Computed values

According to GFN1-xTB (tight binding), In4P2SbAs [Pmm2] (1:1 superlattice) has a volume of 29 Å³ per atom. At the PET-OMat-S (machine-learned potential) level, Pd2GeSi [Pmn21] shows a volume of 16 Å³ per atom. According to GGA-PBEsol, alpha-Hf has a volume of 22 Å³ per atom. In experiments on it, the volume is 22.38 Å³/atom (diffraction). According to SevenNet-l3i5 (machine-learned potential), HfZrN [P-42_1m] (2:2 superlattice) has a volume of 16 Å³ per atom. At the SevenNet-0+D3(BJ) (machine-learned potential) level, MgCdHg2Te4 [Pc] (2 + 2 superlattice) shows a volume of 35 Å³ per atom. According to GGA-PBE, In2AlGaO6 [R3] has a volume of 11 Å³ per atom. According to Stillinger-Weber (force field), CdHgSTe [P3m1] has a volume of 29 Å³ per atom. According to PET-OMat-S (machine-learned potential), marcasite-type OsP2 [Pnnm] has a volume of 15 Å³ per atom. When it is measured, the volume is 14.45 Å³/atom (120 K, diffraction). According to MACE-MPA-0 (machine-learned potential), InAlSbAs [P3m1] (3:3 superlattice) has a volume of 30 Å³ per atom. At the GGA-PBEsol level, Ti2TaNbCu4 [P4/mmm] shows a volume of 14 Å³ per atom. According to AM05, TaSbNb2C2S2 [Pmm2] (1:1 superlattice) has a volume of 15 Å³ per atom. According to revPBE+D3(BJ), rock-salt LiCl has a volume of 16 Å³ per atom. Experiment gives it a volume of 17.00 Å³/atom (diffraction).